Calculated properties

We ran r2SCAN meta-GGA on BaGa₂SiS₆ in P1, #1 and found that its clamped-ion permittivity ε∞ computed with the r2SCAN functional is 5.09.

When MgHgTe₂ in R3m, #160 is calculated with r2SCAN meta-GGA, the clamped-ion permittivity ε∞ computed with the r2SCAN functional is 8.44.

We ran r2SCAN meta-GGA on SrCa₂O₃ in P3̄m1, #164 and found that its clamped-ion permittivity ε∞ computed with the r2SCAN functional is 3.54.

When CsIOF₄ in Pnma, #62 is calculated with r2SCAN meta-GGA, the clamped-ion permittivity ε∞ computed with the r2SCAN functional is 2.32.

We ran r2SCAN meta-GGA on Li₃Ca₂SbO₆ in C2/m, #12 and found that its clamped-ion permittivity ε∞ computed with the r2SCAN functional is 3.22.

We ran r2SCAN meta-GGA on PbSn₃O₈ in Immm, #71 and found that its clamped-ion permittivity ε∞ computed with the r2SCAN functional is 4.73.

When Cd₂BeO₃ in Cmc2₁, #36 is calculated with r2SCAN meta-GGA, the clamped-ion permittivity ε∞ computed with the r2SCAN functional is 4.51.

We ran r2SCAN meta-GGA on Cu2HgSiS4 in Pmn21 and found that its clamped-ion permittivity ε∞ computed with the r2SCAN functional is 8.04.

When Cu₃TaSe₄ in I4̄2m, #121 is calculated with r2SCAN meta-GGA, the clamped-ion permittivity ε∞ computed with the r2SCAN functional is 12.53.

When ZnSiAsP in Cc, #9 is calculated with r2SCAN meta-GGA, the clamped-ion permittivity ε∞ computed with the r2SCAN functional is 10.21.

We ran r2SCAN meta-GGA on ZnIn₄P₄S in R3m, #160 and found that its clamped-ion permittivity ε∞ computed with the r2SCAN functional is 8.76.

When AgZnGaTe₃ in I4̄2d, #122 is calculated with r2SCAN meta-GGA, the clamped-ion permittivity ε∞ computed with the r2SCAN functional is 9.35.

When MgZn3O4 in Cm is calculated with r2SCAN meta-GGA, the clamped-ion permittivity ε∞ computed with the r2SCAN functional is 3.81.

When Cu2BeSiTe4 in I-4 is calculated with r2SCAN meta-GGA, the clamped-ion permittivity ε∞ computed with the r2SCAN functional is 10.47.

We ran r2SCAN meta-GGA on HfZr2N4 in Pnma and found that its clamped-ion permittivity ε∞ computed with the r2SCAN functional is 11.14.

We ran r2SCAN meta-GGA on MgHgSe₂ in I4̄2d, #122 and found that its clamped-ion permittivity ε∞ computed with the r2SCAN functional is 6.49.

When Ba₄Nb₂O₉ in P6₃/m, #176 is calculated with r2SCAN meta-GGA, the clamped-ion permittivity ε∞ computed with the r2SCAN functional is 3.76.

We ran r2SCAN meta-GGA on KBi₅S₈ in Cm, #8 and found that its clamped-ion permittivity ε∞ computed with the r2SCAN functional is 9.15.

When SrSc₂O₄ in Cmcm, #63 is calculated with r2SCAN meta-GGA, the clamped-ion permittivity ε∞ computed with the r2SCAN functional is 4.20.

We ran r2SCAN meta-GGA on Bi₂O₂Se in I4/mmm, #139 and found that its clamped-ion permittivity ε∞ computed with the r2SCAN functional is 10.96. Measurements on it find an electronic permittivity of 13.3 (single crystal, in the basal plane, infrared reflectivity fit).

We ran r2SCAN meta-GGA on Ca₅P₈ in C2/m, #12 and found that its clamped-ion permittivity ε∞ computed with the r2SCAN functional is 8.34.

We ran r2SCAN meta-GGA on Ca₂CdP₂ in Cmc2₁, #36 and found that its clamped-ion permittivity ε∞ computed with the r2SCAN functional is 8.30.

We ran r2SCAN meta-GGA on Ba3Ge2P4 in P21/c and found that its clamped-ion permittivity ε∞ computed with the r2SCAN functional is 9.29.

When GaAsO4 in P21/c is calculated with r2SCAN meta-GGA, the clamped-ion permittivity ε∞ computed with the r2SCAN functional is 4.21.